According to optB88-vdW, AgCu2Ga [F-43m] has a mean density of states in a window of roughly ±0.2 eV centred on EF of 0.275 states/eV per atom and a Fermi velocity averaged over the Fermi surface of 11.81 10⁵ m/s.

At the PBEsol level, fluorite-type PtGa2 [Fm-3m] shows an incompressibility of 131 GPa.

At the PBEsol level, a sheet of GeSb2Te4 shows a computed direct gap Eg,dir of 0.563 eV.

At the PET-OMAD-S (machine-learned potential) level, KCl [P63/mmc] shows an atomic volume of 37.5 Å^3/atom. Experimentally, KCl (Fm-3m) has a volume of 31.15 Å³/atom (diffraction).

At the PBEsol level, ZnPtF6 [R-3] (+0.5% uniaxial strain along [11-20]) (remark: doubtful) shows a CBM effective mass of 2.67 mₑ.

At the HSE06@PBE level, Ge7SeTe6 [R3] (-2.4% biaxial strain in the (0001) plane) shows a computed direct gap Eg,dir of 0.912 eV.

According to PBEsol, LaYTe3 [P3m1] has a single-crystal elastic constant C13 of 38.57 GPa, a single-crystal elastic constant C33 of 45.32 GPa, a single-crystal elastic constant C44 of 28.33 GPa, a Poisson's ratio (Voigt–Reuss–Hill average) of 0.393, a vL (polycrystal) of 3.074 km s⁻¹ and a S-wave velocity of the polycrystalline material of 1.291 km s⁻¹.

At the PET-OMat-S (machine-learned potential) level, Y2MnFePb2 [P-4m2] shows a Voigt–Reuss–Hill shear modulus of 20.45 GPa, a VRH Young's modulus of 55.51 GPa, a single-crystal elastic constant C11 of 88.52 GPa, a single-crystal elastic constant C12 of 51.97 GPa, a single-crystal elastic constant C13 of 49.25 GPa and a single-crystal elastic constant C33 of 107.1 GPa.

At the PBE level, Fe6PtNi [P4/mmm] shows a mean density of states in a window of roughly ±0.2 eV centred on EF of 0.973 states/eV per atom, a spin polarization near the Fermi level of -52.71 % and a max. atomic spin moment ms of 2.700 μB.

According to PBE, TaSbSe5 [I4mm] has an atomic volume of 47.0 Å^3/atom.

At the LDA level, Sc3InN4 [Cmmm] (+2.4% biaxial strain in the (001) plane, other dimensions held) shows a CBM effective mass of 0.27 mₑ.

At the rev-vdW-DF2 level, SiCN2H5BrCl2 [Pmm2] (at 1.5 GPa) shows a CBM effective mass of 0.29 mₑ.

At the PBEsol level, Rh2P [Pnma] (on the lattice of Co2P) shows a computed bandgap energy of 0.00 eV. In experiments on unstrained Rh2P (C1, Fm-3m), the band gap is 0 eV (a metal, no gap).

At the PBE+D3(BJ) level, β-Si3N4 (+0.5% biaxial strain in the (10-10) plane) shows a reciprocal of the direction-averaged inverse hole effective mass of 0.989 mₑ.

At the PET-OMAD-S (machine-learned potential) level, rutile GeO2 [P42/mnm] (+1.2% biaxial strain in the (001) plane) shows an atomic volume of 9.6 Å^3/atom. In experiments on unstrained GeO2 (P42/mnm), the volume is 9.23 Å³/atom (diffraction).

According to r2SCAN+D3(BJ), CdGa2PbO6 [P-3m1] has a mean density of states in a window of roughly ±0.2 eV centred on EF of 0.297 states/eV per atom.